## SrZnO$_2$ (R-3m)
DFT (r2SCAN) results
calculated VBM–CBM gap: 2.82 eV
measured: SrZnO2 (Pnma): band gap 3.95 eV (nanostructure, optical absorption edge)

## La$_4$CuN (Pmmn)
DFT (r2SCAN) results
calculated VBM–CBM gap: 0.00 eV

## Zr2PtSi2 (Immm)
DFT (r2SCAN) results
calculated VBM–CBM gap: 0.00 eV

## NpS$_2$Br$_2$ (C2/m)
r²SCAN+rVV10 results
calculated VBM–CBM gap: 1.03 eV

## SmYbSe$_3$ (Cmcm)
hybrid DFT (HSE06) results
remark: 4f levels left out
calculated VBM–CBM gap: 1.01 eV

## C$_{20}$H$_{14}$Te$_2$ (C2/c)
hybrid DFT (HSE06) results
calculated VBM–CBM gap: 3.27 eV

## Cu$_3$Sn$_4$ (C2/m)
DFT (r2SCAN) results
calculated VBM–CBM gap: 0.00 eV

## T-50 B
hybrid DFT (HSE06) results
calculated VBM–CBM gap: 0.00 eV
measured: B (phase not stated): band gap 1.5 eV (300 K)

## Ba$_2$Co$_2$PaO$_6$ (R-3m)
hybrid DFT (HSE06) results
calculated VBM–CBM gap: 3.17 eV

## K$_2$AgAlH$_6$ (I4/mmm)
hybrid DFT (HSE06) results
calculated VBM–CBM gap: 1.33 eV

## Tl3CaCd2F9 (P-3m1)
hybrid DFT (HSE06) results
calculated VBM–CBM gap: 5.46 eV

## LiFeCr4O8 (F-43m)
hybrid DFT (HSE06) results
calculated VBM–CBM gap: 2.72 eV

## orthorhombic Sr$_2$Ge (Pnma)
hybrid DFT (HSE06) results
calculated VBM–CBM gap: 0.81 eV

## LiAg$_3$TiSe$_4$ (P-43m)
hybrid DFT (HSE06) results
calculated VBM–CBM gap: 2.11 eV

## LiTlNpCl$_6$ (P-31c)
r²SCAN+rVV10 results
calculated VBM–CBM gap: 1.73 eV

## MgPd$_8$Pt$_2$ (C2/m)
DFT (r2SCAN) results
calculated VBM–CBM gap: 0.00 eV

## Cs$_2$NaMnF$_6$ (C2/m)
hybrid DFT (HSE06) results
calculated VBM–CBM gap: 3.48 eV

## Sr$_2$Pd$_2$ZnGa (Ibam)
DFT (r2SCAN) results
calculated VBM–CBM gap: 0.00 eV

## Tc(SO$_4$)$_2$ (C2/c)
r²SCAN+rVV10 results
calculated VBM–CBM gap: 2.28 eV

## La2In5Ga (Amm2)
DFT (r2SCAN) results
calculated VBM–CBM gap: 0.00 eV

## K$_2$PmTbO$_4$ (P2/m)
hybrid DFT (HSE06) results
remark: 4f levels left out
calculated VBM–CBM gap: 5.28 eV

## Ca$_2$Au$_3$Sn$_2$ (R-3m)
DFT (r2SCAN) results
calculated VBM–CBM gap: 0.00 eV

## BaLa2Se3 (P-3m1)
hybrid DFT (HSE06) results
calculated VBM–CBM gap: 0.00 eV

## Ag$_3$CrO$_4$Cl (P4/nmm)
hybrid DFT (HSE06) results
calculated VBM–CBM gap: 2.28 eV